First-principles data

tetragonal Ga₂AlAsSb₂ (I4̄m2, no. 119), under uniaxial strain of -1% in the [110] direction; r²SCAN (remark: without LO-TO splitting); highest zone-center phonon: 272 cm-1
monoclinic NbAsP (C2/m, no. 12); PET-OMAD-S (machine-learned potential); shear modulus (Hill average): 75.98 GPa; Young's modulus (Hill average): 191.0 GPa; Poisson's ratio (Hill average): 0.257; longitudinal speed of sound in a polycrystal: 5.956 km/s; transverse speed of sound in a polycrystal: 3.408 km/s; elastic Debye temperature: 439.9 K
α-MoB; HSE12; volume: 10.1 Å³/atom [lab value: volume 10.23 Å³/atom (diffraction)]
tetragonal V₂Pd₅Pt (I4/mmm, no. 139); vdW-DF2 (remark: not the ground state); formation energy: -0.22 eV/atom
BaZn4La (F-43m); PET-OMat-S (machine-learned potential); shear modulus (Hill average): 15.86 GPa; Young's modulus (Hill average): 41.85 GPa; elastic constant C11: 64.80 GPa; elastic constant C12: 25.61 GPa; elastic constant C44: 13.76 GPa; Poisson's ratio (Hill average): 0.320
monoclinic ordered In₀.₅Ga₀.₂₅Al₀.₂₅P₀.₇₅Sb₀.₂₅ (Cm, no. 8); MACE-MPA-0 (machine-learned potential); volume: 25.6 Å³/atom
Pb3Sc4O9 (R-3), on the lattice of Ba3Sc4O9; HSE; calculated smallest direct gap: 3.428 eV
Be3MgSeTe3 (R3m), -1.6% uniaxial strain along [0001]; GFN1-xTB (tight binding); volume: 21.6 Å³/atom
orthorhombic ordered In₀.₇₅Ga₀.₂₅Sb (Pmm2, no. 25); GGA-PBEsol; lowest optical phonon at the zone centre (negative if imaginary): 35.41 cm⁻¹; mean lattice thermal conductivity at 300 K: 9.180 W/(m K); mean lattice thermal conductivity at 300 K with a single isotope of each element: 9.228 W/(m K)
cubic HfZrMoAu (F4̄3m, no. 216); r²SCAN (remark: without LO-TO splitting); highest zone-center phonon: 188 cm-1
orthorhombic ordered Mg₀.₅Zn₀.₅O (Pmmn, no. 59), ε_biax = -0.75% in the (100) plane; r²SCAN; volume: 9.4 Å³/atom
monoclinic ordered CsSn₀.₅Ge₀.₅FBr₂ (Pm, no. 6); r2SCAN+SOC; volume: 31.1 Å³/atom
tetragonal Ba₂SrRuO₆ (I4/m, no. 87); SevenNet-l3i5 (machine-learned potential) (remark: not the ground state); elastic constant C11: 146.6 GPa; elastic constant C12: 78.60 GPa; elastic constant C13: 68.86 GPa; elastic constant C33: 190.7 GPa; elastic constant C44: -75.18 GPa
tetragonal KNa₂VO₄ (I4̄2m, no. 121); r²SCAN; formation energy: -2.36 eV/atom
CaIrNiP2 (I-4m2); r²SCAN; volume: 15.0 Å³/atom
monoclinic Mg₂Si₂GeO₈ (C2, no. 5); AM05; hole mass (harmonic mean over directions): 2.889 m_e
orthorhombic BaMg₂S₃ (Immm, no. 71); HSE; calculated smallest direct gap: 3.197 eV
monoclinic Sr₂AlGeP (P2₁/m, no. 11); r²SCAN; lowest optical phonon at the zone centre (negative if imaginary): 40.31 cm⁻¹; mean lattice thermal conductivity at 300 K: 1.735 W/(m K); mean lattice thermal conductivity at 300 K with a single isotope of each element: 1.746 W/(m K)
Fe3Cd (Cmmm); r²SCAN (remark: doubtful: the cells may differ in a second way, such as a distortion that only some of them made, so their differences needn't come from the stated change); density of states within about 0.4 eV of the Fermi level: 0.626 states/eV per atom; spin polarisation near the Fermi level: -51.70 %
tetragonal Pt₂Si (I4/mmm, no. 139), under uniaxial strain of -1% in the [001] direction; AM05; volume: 15.2 Å³/atom [lab value: unstrained Pt2Si (I4/mmm): volume 15.49 Å³/atom (diffraction)]
LaAg2InO4 (P-3m1); B3PW91; calculated smallest direct gap: 2.931 eV
Ga2Al3N5 (I4/mmm), at 4 GPa; r²SCAN; change in volume: -1.455 %
tetragonal Ga₃PAs₂ (I4̄m2, no. 119), ε_biax = +2.4% in the (001) plane; GGA-PBEsol; lowest optical phonon at the zone centre (negative if imaginary): 73.87 cm⁻¹; mean lattice thermal conductivity at 300 K: 27.94 W/(m K); lattice thermal conductivity across the c axis at 300 K: 31.07 W/(m K); mean lattice thermal conductivity at 300 K with a single isotope of each element: 28.45 W/(m K)
tetragonal ScAlSi (I4/mmm, no. 139), using the ScAlGe cell parameters; r²SCAN; resistivity at 300 K: 23.5 μΩ cm
MgCu2Sn (Fm-3m); r²SCAN; volume: 15.9 Å³/atom
hexagonal LaIrAl (P6̄2m, no. 189); SevenNet-0 (machine-learned potential); lowest optical phonon at the zone centre (negative if imaginary): 64.64 cm⁻¹
orthorhombic ordered In₀.₂₅Al₀.₇₅P₀.₇₅As₀.₂₅ (Pmm2, no. 25), ε_biax = +0.75% in the (001) plane; r²SCAN; longest distance from In to its first shell of neighbours: 2.538 Å; strain normal to the (001) plane: -0.764 %
2H-NbS₂, +2.25% [11̄00]/[0001] shear strain; GFN1-xTB (tight binding) (remark: doubtful: it relaxed to a cell whose proportions differ from the given one's by over 8%); lowest optical phonon at the zone centre (negative if imaginary): 31.23 cm⁻¹
monoclinic Pt₂P₃N (P2₁, no. 4); GGA-PBEsol; transverse speed of sound in a polycrystal: 3.304 km/s; elastic Debye temperature: 454.9 K
cubic MnCoNiTl (F4̄3m, no. 216); PET-OMat-S (machine-learned potential); shear modulus (Hill average): 42.37 GPa; Young's modulus (Hill average): 113.5 GPa; elastic constant C11: 141.6 GPa; elastic constant C12: 106.3 GPa; elastic constant C44: 75.07 GPa; Poisson's ratio (Hill average): 0.340
hexagonal RuCuAl₂ (P6₃mc, no. 186); LAK; calculated band gap: 0.00 eV
RbNaH2Cl4 (I422); SevenNet-0 (machine-learned potential); lowest optical phonon at the zone centre (negative if imaginary): -774.4 cm⁻¹